DFT results

With GGA-PBE, we obtain for MnB2 (space group P6/mmm) (+3% biaxial strain in the (0001) plane) a density of states within about 0.4 eV of the Fermi energy of 0.246 states/eV per atom and a highest spin magnetic moment among all atomic sites of 2.313 μ_B. Experiment gives unstrained MnB2 (P6/mmm) an ordered moment of 2.6 μB (powder, for Mn, neutron diffraction).
With GGA-PBE, we obtain for GeSi2 (space group C2/c, No. 15) (-3.6% (001) biaxial strain, out-of-plane dimension fixed) a nearest-neighbor distance averaged over all atoms of 2.319 angstrom, a shortest bond length from Si to its first coordination sphere of 2.296 angstrom and a first-shell Si bond distance (max.) of 2.401 angstrom.
With r²SCAN+SOC, we obtain for Ag2CuSn (space group Pmn2_1, No. 31) a density of states within about 0.2 eV of the Fermi energy of 0.262 states/eV per atom.
With r²SCAN, we obtain for HfO8Si2Sn (space group Pm, No. 6) (Pm ordering, 22% unlike pairs) a volume of 10 Å³/atom.
With SevenNet-0 (machine-learned potential), we obtain for CaCl2 (space group Fm-3m, No. 225) a longitudinal wave velocity of the polycrystalline aggregate of 4.644 km s⁻¹, a transverse wave speed c_T in a polycrystalline solid of 2.084 km s⁻¹ and a Debye temperature from elastic constants of 237.2 K.
With GGA-PBEsol, we obtain for B4ReTc (space group C2/m, No. 12) (biaxially strained by -1.5% in the (001) plane) a cell length a of 15.46 angstrom, a lattice constant b of 2.841 angstrom, a lattice parameter c of 5.020 angstrom, a mass density of 10.37 g/cm^3, a nearest-neighbor distance averaged over all atoms of 1.929 angstrom and a shortest bond length from Re to its first coordination sphere of 2.196 angstrom.
With r²SCAN, we obtain for Na2MnSi2O6 (space group Fdd2) a net spin moment of 0.5 Bohr magnetons per atom.
With GGA-PBE, we obtain for Hf5N6Zr (space group P-62m, No. 189) (under uniaxial strain of +0.75% in the [0001] direction) a calculated electronic band gap of 0.0 eV.
Calculations on hexagonal Sb2Te (space group P-3m1, No. 164) with r²SCAN+rVV10 yield a calculated electronic band gap of 0.0 eV.
Calculations on PW (space group I4_1md, No. 109) (same cell size and shape as TaP) with RPBE yield a density of states within about 0.2 eV of the Fermi energy of 0.591 states/eV per atom and a Fermi velocity averaged over the Fermi surface of 4.384 10⁵ m/s.
Calculations on InN8Sc7 (space group C2/m, No. 12) (biaxially strained by -0.5% in the (010) plane) with r²SCAN+D3(BJ)-ATM yield a volume of 11 Å³/atom.
With HSE, we obtain for Bi2FeLuO6 (space group R-3, No. 148) (external pressure of 20 GPa) a highest spin magnetic moment among all atomic sites of 0.882 μ_B.
With HSEsol, we obtain for F6K2Ti (space group P-3m1, No. 164) (+4.5% shear, axes [11-20] and [1-100]) a calculated smallest direct gap of 7.099 eV.
With GGA-PBE, we obtain for S7SeZr4 (space group R3m, No. 160) a formation enthalpy of -1.5 eV atom⁻¹.
Calculations on cubic GaN with DFT-LDA yield a volume of 11 Å³/atom. In the lab, GaN (P63mc) shows a volume of 11.52 Å³/atom (diffraction).
Calculations on V2AlC MAX phase (space group P63/mmc) with r²SCAN yield a volume of 12 Å³/atom.
Calculations on CoPtNi (space group Imm2) (+1.5% uniaxial strain along [100]) with GGA-PBEsol yield a cell length a of 2.661 angstrom, a lattice constant b of 3.544 angstrom, a lattice parameter c of 7.750 angstrom, a mass density of 14.21 g/cm^3, a nearest-neighbor distance averaged over all atoms of 2.531 angstrom and a shortest bond length from Ni to its first coordination sphere of 2.527 angstrom.
With revPBE, we obtain for RuSi (space group F-43m, No. 216) (remark: doubtful: the cell is unstable against strain in DFT) an incompressibility of 126 GPa.
With r²SCAN+D3(BJ), we obtain for AlPSe4 (space group I222, No. 23) a conduction-band effective mass of 0.73 m_0.
Calculations on Mg3O4Zn (space group Pm-3m, No. 221) with rigid-ion Morse (force field) yield a total-energy difference E − E_R-3m of 1.58 meV/atom.
With PBEsol+SOC, we obtain for a sheet of KI (on the lattice of TlI) a calculated smallest direct gap of 3.774 eV.
With rigid-ion Morse (force field), we obtain for BaSrZr2O6 (space group P4/mmm) (-0.75% biaxial strain in the (001) plane) an E_strain of 2.302 meV/atom and a half-trace of the in-plane stress tensor (compression negative) of -3.436 GPa.
Calculations on AlNi2Sb (space group P4mm, No. 99) (biaxially strained by +3% in the (100) plane) with GGA-PBE yield a lattice parameter c of 5.270 angstrom, a mass density of 7.311 g/cm^3, a nearest-neighbor distance averaged over all atoms of 2.494 angstrom, a shortest bond length from Al to its first coordination sphere of 2.421 angstrom, a first-shell Al bond distance (max.) of 3.025 angstrom and an ε_⊥ (normal to the (100) plane) of -5.102 %.
Calculations on Cd6S3Se2Te (space group Cm, No. 8) (under uniaxial strain of -0.8% in the [010] direction) with GGA-PBEsol yield a cell length a of 22.24 angstrom, a lattice constant b of 4.231 angstrom, a lattice parameter c of 6.961 angstrom, a mass density of 5.354 g/cm^3, a nearest-neighbor distance averaged over all atoms of 2.574 angstrom and a shortest bond length from Te to its first coordination sphere of 2.754 angstrom.